| Compound | Symmetry | System | Functional | Remark | Result | experiment |
|---|---|---|---|---|---|---|
| β-N2SZr2 | - | chlorine replacing sulfur (Cl_S), 1 in every 6 substituted | DFT (PBEsol) | - | lattice constant a 3.603 Å; lattice constant c 12.76 Å; mean distance from the doped site to its 12 nearest neighbours 2.989 Å; change in volume per atom 0.967 % | - |
| PtRu3 | Imm2, orthorhombic | neutral platinum vacancy defect (Vac_Pt), 36-site supercell, μ_Ru at the Ru-rich limit | MACE-MPA-0 (machine-learned potential) | - | formation energy 2.6 eV | - |
| Fe2CoNi2 | Imm2 | - | r2SCAN meta-GGA | - | density of states within about 0.4 eV of the Fermi level 0.702 states/eV per atom; spin polarisation near the Fermi level -62.14 %; largest spin moment on one atom 2.951 μB | - |
| wurtzite BrLi | - | silver replacing lithium (Ag_Li), 1 in every 18 substituted | r2SCAN meta-GGA | doubtful | lattice constant a 4.158 Å | - |
| 2H-ScCuO2 | P63/mmc | (11-20) surface, 6.5 Å film | DFT (PBE) | - | mean distance to the nearest neighbour 1.877 Å; distance between the film's outermost nuclei 4.821 Å; shortest distance between two atoms 1.829 Å | - |
| ordered W0.5Mo0.5Se2 | P-6m2, hexagonal | tantalum replacing tungsten (Ta_W), 1 in every 4 substituted | rev-vdW-DF2 | - | lattice constant a 3.326 Å; lattice constant c 12.93 Å; mean distance from the doped site to its 6 nearest neighbours 2.574 Å; change in volume per atom 0.450 % | - |
| YPtGa3 | I-4m2 | (100) surface, 8.1 Å film | DFT (PBE) | - | work function 4.2 eV | - |
| ordered NbMoS0.5Se3.5 | P3m1, trigonal | antimony replacing niobium (Sb_Nb) (next to 3 S and 3 Se), 16.7% Sb doping | PBE+D3(BJ) | - | lattice constant a 3.364 Å; lattice constant c 25.11 Å; mean distance from the doped site to its 6 nearest neighbours 2.719 Å; change in volume per atom 1.985 % | - |
| cubic diamond (C) | - | (110) slab, hydrogen-terminated film, 5.0 Å thick | DFT (PBEsol) | - | ionization energy 3.5 eV | - |
| Zn2PbGeO4 | - | sheet | DFT (PBE) | doubtful: the cell and its end members may not have kept one structure | energy of mixing from ZnPbO2 and ZnGeO2 as such sheets -29.96 meV/atom | - |
| HgI6PdRb2 | I4/mmm, tetragonal | - | PET-OMat-S (machine-learned potential) | - | highest zone-centre vibration of the computed cell 191.0 cm⁻¹ | - |
| eta-AuSn4 | Ccce | (001) surface, 13.1 Å film | DFT (PBEsol) | doubtful | density of states within about 0.2 eV of the Fermi level 0.522 states/eV per atom | - |
| ordered InAl0.5Ga0.5ZnO4 | R3m, rhombohedral | - | LDA+U | doubtful: the cell and its end members may not have kept one structure | energy of mixing from InGaZnO4 and InAlZnO4 in the R3m structure 1.514 meV/atom | - |
| HgMgS4Se2Zn4 | Cm, monoclinic | - | r2SCAN meta-GGA | - | density 4.838 g/cm³; mean distance to the nearest neighbour 2.386 Å; lattice constant a 20.62 Å; lattice constant b 3.943 Å; lattice constant c 6.525 Å; β of the conventional cell 90.23 ° | - |
| TaVN | P4/nmm | - | DFT (PBE) | - | bulk modulus 278 GPa | - |
| Co2Cu | P-3m1, trigonal | (11-20) slab, film 4.9 angstroms in thickness | DFT (PBEsol) | - | computed band gap 0.0 eV | - |
| AlGaO3 | R32, rhombohedral | - | LAK | - | computed widest gap near the Fermi level 5.176 eV; computed gap between filled and empty levels 5.176 eV | AlGaO3 (alloy, R-3c): band gap 6.45 eV (film, XPS energy-loss onset) |
| ISbSe | Pnma, orthorhombic | sulfur replacing selenium (S_Se), 1 in every 8 substituted | PBE+D3(BJ) | - | lattice constant a 8.600 Å; lattice constant b 4.104 Å; lattice constant c 10.39 Å; mean distance from the doped site to its 3 nearest neighbours 2.634 Å; change in volume per atom -0.714 % | - |
| SSeSn | Cm, monoclinic | phosphorus replacing selenium (P_Se) (site 4 of 4), 1 in every 8 substituted | PBEsol+D3 | doubtful: it includes the strain energy of another functional's geometry | substitution energy 1.5 eV | - |
| ordered In0.6Ga0.4As | Cm, monoclinic | neutral gallium vacancy defect (Vac_Ga) (site 2 of 2), 30-atom supercell, elemental reference states | DFT-LDA | doubtful: it includes the strain energy of another functional's geometry | formation energy 3.7 eV | - |
| SnSi3 | P-6m2 | neutral Si vacancy (next to 1 Si and 3 Sn), 32-atom cell, Si-rich | LAK | doubtful: it includes the strain energy of another functional's geometry | formation energy 1.3 eV | - |
| TiMoCoAl5 | P4/mmm | V substituting for Mo, 1 in 4 | DFT (PBE) | - | lattice constant a 3.744 Å; lattice constant c 8.377 Å; mean distance from the doped site to its 12 nearest neighbours 2.770 Å; change in volume per atom -0.192 % | - |
| fcc Ca | Fm-3m, cubic | - | BLYP | - | density of states within about 0.4 eV of the Fermi level 1.245 states/eV per atom | - |
| Se8TiWZr2 | P2/m, monoclinic | isolated sheet, 1L nanosheet | rev-vdW-DF2 | - | work function 5.3 eV | - |